Computed values

Within DFT (LDA), calcium rhodium silicide (CaRhSi) (P4/nmm) is found to have an atomic volume of 18.6 Å3/atom. Within HSE12s, CrB (Cmcm) is found to have a theoretical band gap of 0.00 eV. In experiments on it, the band gap is 0 eV (orthorhombic, Bf type, metallic, no gap). Within rVV10, gallium germanium telluride (C2/m) (remark: doubtful: it relaxed to a cell whose proportions differ from the given one's by over 8%) is found to have a lowest Γ-point phonon frequency excluding acoustic modes (imaginary reported as negative) of 38.58 cm^-1. Within DFT-r2SCAN, LaYPt2 (Amm2) is found to have a λ of 0.338 and an electron mean free path at 300 K of 7.369 nm. Within DFT-HSE06, strontium hexafluorogermanate (R-3) is found to have a ΔE_f of -3.21 eV atom⁻¹. zirconium vanadium tin germanide (Zr4V4Sn3Ge) (I4mm) was studied in DFT-PBEsol, where its density of states within about 0.4 eV of the Fermi energy equals 0.589 states/eV per atom, its frequency of the highest optical mode at Γ in the computed cell equals 294.0 cm^-1 and its energy of mixing ΔE_mix (reference states: ZrVSn and ZrVGe, both in space group P4/nmm) equals 15.99 meV per atom. Within DFT-PBEsol, indium(III) sulfide (R-3) is found to have a lowest Γ-point phonon frequency excluding acoustic modes (imaginary reported as negative) of 59.63 cm^-1. Within DFT-HSE06, InAgSSe (R-3m) is found to have an atomic volume of 23.9 Å3/atom. ordered GaAs0.5Sb0.5 (P3m1) (+2.4% [11-20] uniaxial strain, lateral dimensions fixed) was studied in DFT-PBEsol, where its lowest Γ-point phonon frequency excluding acoustic modes (imaginary reported as negative) equals 36.81 cm^-1. Within DFT-r2SCAN, Ga2AlN2P (Imm2) (+1% biaxial strain in the (100) plane) (remark: without LO-TO splitting) is found to have a highest phonon wavenumber at q = 0 (without LO–TO splitting) of 641 cm^-1. fluorite-type PtIn2 (+2.4% biaxial strain parallel to (111), zero out-of-plane strain) was studied in DFT-r2SCAN, where its average nearest-neighbor distance equals 2.797 Å, its shortest Pt nearest-neighbour distance equals 2.797 Å and its d_max from Pt to its first coordination shell equals 2.826 Å. Within PET-OMAD-S (machine-learned potential), RbCsTl2BrCl3 (Pm) is found to have a VRH shear modulus G of 7.10 GPa, a Young's modulus (Voigt–Reuss–Hill average) of 18.82 GPa, a Poisson's ratio (Voigt–Reuss–Hill average) of 0.325, a longitudinal sound velocity v_l (polycrystalline) of 2.412 km/s, a transverse wave speed c_T in a polycrystalline solid of 1.227 km/s and a Debye temperature Θ_D from the average sound velocity of 124.2 K. Within DFT-PBEsol, Sc2Ni2Ga intermetallic (Immm) is found to have a B_0 of 122 GPa. Within DFT-PBEsol, In3GaP2Sb2 (Pmm2) is found to have a ΔE_f of -0.11 eV atom⁻¹. indium gallium telluride (InGaTe) (P3m1) (-2% uniaxial deformation along [0001]) was studied in DFT-HSE06, where its density of states within about 0.2 eV of the Fermi energy equals 0.199 states/eV per atom, its average v_F equals 6.736 10⁵ m/s, its strain energy equals -0.390 meV per atom and its uniaxial normal stress (compression negative) equals -0.066 GPa. silver tin phosphide (AgSn2P3) (Cc) was studied in PET-OMat-S (machine-learned potential), where its ΔE_f equals 0.00 eV atom⁻¹. Within DFT-r2SCAN, calcium molybdenum oxide (CaMo2O4) (I4_1/amd) (+3.6% [100] uniaxial strain, lateral dimensions fixed) is found to have a lowest Γ-point phonon frequency excluding acoustic modes (imaginary reported as negative) of -152.4 cm^-1. indium gallium aluminum nitride (In3GaAlN5) (R3m) (+3% biaxial strain parallel to (10-10), zero out-of-plane strain) was studied in DFT-HSE06, where its theoretical band gap equals 0.95 eV. PdAl (P213) was studied in SevenNet-l3i5 (machine-learned potential), where its ΔE_f equals -0.92 eV atom⁻¹. Measurements on PdAl (phase not stated) find a formation enthalpy of -180 kJ/mol. Within DFT-HSE06, ScAl2N3 (Imm2) is found to have a theoretical band gap of 3.77 eV. ordered In0.875Al0.125As (F-43m) was studied in DFT-PBEsol, where its atomic volume equals 27.5 Å3/atom. strontium metavanadate (C2/m) (+1.6% isotropic strain within the (010) plane) was studied in DFT-HSE06, where its theoretical band gap equals 4.16 eV. Within DFT-HSE06, tetraindium tritelluride (R-3m) is found to have an atomic volume of 30.5 Å3/atom. In experiments on In4Te3 (Pnnm), the volume is 31.62 Å³/atom (diffraction). SnPtS3Se (Cm) (+1% uniaxial deformation along [001]) was studied in HSE06+D3(BJ), where its lowest Γ-point phonon frequency excluding acoustic modes (imaginary reported as negative) equals 94.18 cm^-1. Zr4SnGe (Imma) was studied in DFT-r2SCAN, where its density of states within about 0.4 eV of the Fermi energy equals 0.732 states/eV per atom, its frequency of the highest optical mode at Γ in the computed cell equals 251.9 cm^-1 and its energy of mixing ΔE_mix (reference states: Zr2Ge and Zr2Sn, both in space group P4/nmm) equals 27.70 meV per atom. La2Tl2SSe3 (P3m1) was studied in DFT-HSE06, where its theoretical band gap equals 2.36 eV. Within DFT-r2SCAN, cobalt monoboride (P-6m2) (using the RuB cell parameters) (remark: without LO-TO splitting) is found to have a highest phonon wavenumber at q = 0 (without LO–TO splitting) of 349 cm^-1. Within RS-DDH, Ba2SrLa3N3O3 (Cm) is found to have a theoretical band gap of 2.47 eV. Within DFT-r2SCAN, Na3HF2 (Immm) is found to have an atomic volume of 12.6 Å3/atom. Within DFT-PBEsol, zirconium hafnium niobium nitride (ZrHfNbN3) (P3m1) (-0.75% isotropic strain within the (0001) plane) is found to have an atomic volume of 11.1 Å3/atom. TiAlC2 (P4/mmm) was studied in DFT-PBEsol, where its second-order elastic constant C13 equals 128.6 GPa, its second-order elastic constant C33 equals 390.6 GPa, its second-order elastic constant C44 equals 80.92 GPa, its isotropically averaged Drude plasma energy equals 5.518 eV, its ω_p (basal plane) equals 5.401 eV and its bare c-axis plasma frequency ω_p,c equals 5.744 eV. Ga2Al2P3Sb (R3m) ([0001]–[1-100] shear strain: +2.25%) was studied in SCAN, where its theoretical lowest direct band-gap energy E_dir equals 0.316 eV.